Task: estimate the r2SCAN result for Ti2Nb2As3 (No. 199).
Answer: ρ 7.17 g/cm3, signed distance to the hull of all other phases (positive above) 79 meV/atom, cohesive energy per atom 5.21 eV/atom and density of states at the Fermi level 0.73 per eV per atom

Task: estimate the PBE result for SrAu (No. 63) (ISPIN = 1).
Answer: volume per atom 30.2 Å^3/atom
As measured, SrAu (P21/m) has a volume of 29.10 Å³/atom (diffraction).

Q: What does PBEsol+DMFT at 600 K with a fixed double counting give for Mn8Al7Si9 (No. 99) (double counting: fixed, kelvin: 600)?
A: The magnetic-ion contribution to the states at the poorer edge of the DMFT gap (0 if there is no gap or a wide band sets it) is 0.0 % and the average long-lived magnetic moment of the Mn atoms from DMFT is 0.3 μB.

Q: What does r2SCAN give for sodium hydroxide (No. 62)?
A: The ρ is 2.27 g/cm3 and the cohesive energy per atom is 3.50 eV/atom.
Measurements on NaOH (Cmcm) find a density of 2.03 g/cm³ and a cohesive energy of 999.75 kJ/mol (enthalpy of atomisation at 298.15 K).

Q: What does r2SCAN give for uranium dinitride (No. 142)?
A: The computed energy band gap is 0.89 eV.

Q: What does HSE06 give for Mg2HgZnPo4 (Pmn21)?
A: The computed smallest direct band-gap energy Eg,dir is 0.69 eV.

Task: estimate the r2SCAN result for CrTi2Te4 (No. 12).
Answer: site magnetic moment (max.) 3.63 μB, saturation magnetic polarisation Js 0.39 T and abs((N_↑ − N_↓)/(N_↑ + N_↓)) at EF 100 %

Task: estimate the r2SCAN result for TmNi2Sn (Pnma) (remark: 4f moments left out).
Answer: magnetization M 0.00 Bohr magnetons per atom

Task: estimate the PBEsol result for CuFeO(PO4) (No. 15).
Answer: computed smallest direct band-gap energy Eg,dir 0.20 eV

Task: estimate the r2SCAN result for Ra2LaPaO6 (No. 12).
Answer: ρ 8.24 g/cm3, signed distance to the hull of all other phases (positive above) -81 meV/atom and cohesive energy per atom 6.54 eV/atom

Q: What does r²SCAN+U give for CsNiF6 (No. 2)?
A: The site magnetic moment (max.) is 2.15 μB and the saturation magnetic polarisation Js is 0.45 T.

Q: What does HSE06 give for NaGaSi2O6 clinopyroxene?
A: The computed energy band gap is 6.45 eV.

Task: estimate the r2SCAN result for La2UO6 (No. 12).
Answer: formation enthalpy -3.68 eV/atom

Q: What does r2SCAN give for CeFe8Ni4 (No. 139)?
A: The volume per atom is 12.9 Å^3/atom.

Q: What does r²SCAN+U give for Cs3Co2O5 (No. 6)?
A: The formation enthalpy is -1.37 eV/atom.

Task: estimate the r²SCAN+U result for K3Mn2F7 (I4/mmm).
Answer: ρ 3.17 g/cm3 and signed distance to the hull of all other phases (positive above) 0 meV/atom

Task: estimate the PBE result for lutetium sulfide (No. 62).
Answer: computed smallest direct band-gap energy Eg,dir 1.94 eV

Task: estimate the r2SCAN result for CeCo3Ni2 (No. 191).
Answer: volume per atom 13.7 Å^3/atom

Task: estimate the a study of an altermagnet's splitting in HSE06 (with r²SCAN+U's k-mesh correction) result for AgVF7 (No. 74) (remark: from a coarse k-mesh).
Answer: mean altermagnetic spin-splitting energy calculated with the HSE06 hybrid functional 0.043 eV

Task: estimate the r2SCAN result for GaAlP2 (No. 115).
Answer: clamped-ion permittivity ε∞ computed with the r2SCAN functional 8.33

Task: estimate the r2SCAN result for Gd2Ru6Zn11 (R-3m).
Answer: volume per atom 15.7 Å^3/atom

Task: estimate the r²SCAN+D4 result for NH4PCl4 (No. 1).
Answer: ρ 1.71 g/cm3 and signed distance to the hull of all other phases (positive above) 33 meV/atom

Task: estimate the r²SCAN+rVV10 result for Ni2Ta6C3S6 (No. 12).
Answer: formation enthalpy -0.94 eV/atom

Task: estimate the r²SCAN+rVV10 result for actinium oxychloride (No. 129).
Answer: shear elastic modulus 36 GPa and Young's modulus of elasticity 94 GPa